We ran SevenNet-0 (machine-learned potential) on the neutral point defect Ga_In in hexagonal indium gallium aluminum oxide (In2GaAlO6) (space group P-6m2) (30-atom supercell, referenced to the pure elements) and found that its defect formation energy is -0.40 eV.
We ran PBEsol on the (11-20) surface of Y3AlN4 (space group R-3m) (6.7 Å film) and found that its valence band maximum below the vacuum level is 3.05 eV.
We ran PBE on rhombohedral InGaSbP (space group R3m) and found that its mean atomic volume is 28.2 Å3/atom.
We ran LDA on the (11-20) surface of Hg2AsI (space group R3m) (4.4 Å film) and found that its conduction band minimum below the vacuum level is 3.82 eV.
We ran PBEsol on TaW2N3 (space group P-62c) and found that its density of electronic states g(E) within roughly 0.4 eV on either side of the Fermi level is 0.456 states/eV per atom.
Experimentally, MgZnO2 (alloy, P63mc) has a band gap of 4.5 eV (film). We ran HSEsol on the neutral point defect Va_O (site 1 of 2) in orthorhombic magnesium zinc oxide (MgZnO2) (space group Pmc2_1) (32 atoms per supercell) and found that its calculated widest DOS gap near the Fermi level E_F is 3.174 eV and its calculated energy gap between occupied and unoccupied states is 3.174 eV.
When orthorhombic Ga2AlAsSb2 (space group Imm2) is calculated with HSE06@PBE, the calculated bandgap energy is 0.80 eV.
When a neutral As vacancy in LuAsO4 (space group I41/amd) (48-atom cell) is calculated with r2SCAN, the average outward relaxation of the first-neighbor shell around the defect is -0.429 angstrom and the greatest distance moved by any host atom is 1.792 angstrom.
When the neutral point defect Se_S (site 1 of 2) in trigonal Cd2SSe (space group P3m1) (32-atom supercell, referenced to the pure elements) is calculated with SevenNet-l3i5 (machine-learned potential), the defect formation energy is 0.03 eV.
We ran PBEsol on a sheet of AlGa3Te2Se2 and found that its formation energy is -0.40 eV/atom.
When the point defect P_Se (site 1 of 4) in a sheet of Sb3GaSe4Te2 (1/8 substitution) is calculated with PBE (remark: doubtful), the total spin moment m_s of the cell is 0.328 μB and the largest local magnetic moment (spin contribution) is 0.039 μB.
When tetragonal lutetium dihydride (space group I4/mmm) (ε_biaxial = -2%, strain plane (001)) is calculated with rev-vdW-DF2, the density of electronic states g(E) within roughly 0.4 eV on either side of the Fermi level is 0.192 states/eV per atom.